Simulation summary

LDA gives the indium gallium arsenide InGa₂As₃ (Imm2, No. 44) a volume of 24 Å³/atom.

PET-OMat-S (machine-learned potential) gives AlGaN2 (P-4m2) a volume of 11 Å³/atom.

PBE gives zinc blende SiGe a volume of 22 Å³/atom.

PBE gives BaSr₂CdFe₂O₆ (Cm, No. 8) a volume of 15 Å³/atom.

LDA gives Al3GaTe4 (I-42m) a volume of 25 Å³/atom.

PBEsol gives the cesium potassium fluoride Cs₇KF₈ (Fm3̄m, No. 225) a volume of 26 Å³/atom.

PBEsol gives Mg₃ZnS₃Se (Pmm2, No. 25) a volume of 22 Å³/atom.

PBEsol gives Pd₄SiGe₃ (Pm, No. 6) a volume of 16 Å³/atom.

GFN1-xTB (tight binding) gives Ga₂Al₄SbPAs₄ (C222, No. 21) a volume of 23 Å³/atom.

PBEsol predicts that the cobalt platinum nickel silicide Co₂PtNiSi₄ (Pm, No. 6) has a volume of 12 Å³/atom.

PET-OMat-S (machine-learned potential) predicts that the indium gallium antimonide InGaSb₂ (P3m1, No. 156) has a volume of 33 Å³/atom.

GFN1-xTB (tight binding) predicts that CuAu-ordered AlGaAs2 (P-4m2) has a volume of 23 Å³/atom.

PBEsol predicts that Hf3Zr3O2 (P321) has a volume of 17 Å³/atom.

MACE-MPA-0+D3(BJ) (machine-learned potential) gives Zn₂Sn₂As₃P (C2, No. 5) a volume of 25 Å³/atom.

SevenNet-0 (machine-learned potential) gives SnGe (Fmmm) a volume of 24 Å³/atom.

PBEsol predicts that the magnesium zinc scandium sulfide MgZnSc₄S₈ (F4̄3m, No. 216) has a volume of 21 Å³/atom.

MACE-MPA-0 (machine-learned potential) gives PtPdGeSi (Pmc2₁, No. 26) a volume of 16 Å³/atom.

rigid-ion Morse (force field) gives low cristobalite (SiO₂) a volume of 13 Å³/atom. Measurements on it find a volume of 14.27 Å³/atom (diffraction).

PBEsol predicts that intermetallic InSn (I4̄m2, No. 119) has a volume of 26 Å³/atom.

LDA predicts that Li2O (Fm-3m) has a volume of 8 Å³/atom. Measurements on it find a volume of 8.23 Å³/atom (diffraction).

PBEsol gives B1 PbTe a volume of 33 Å³/atom. As measured, it has a volume of 33.60 Å³/atom (diffraction).

PW91 gives InGa₅P₃As₃ (Pm, No. 6) a volume of 23 Å³/atom.

PBEsol gives α-Zr (P63/mmc) a volume of 22 Å³/atom. When Zr (P63/mmc) is measured, the volume is 23.28 Å³/atom (diffraction).

PBE gives ferroelectric NaNO₂ a volume of 14 Å³/atom. Experiment gives it a volume of 13.92 Å³/atom (diffraction).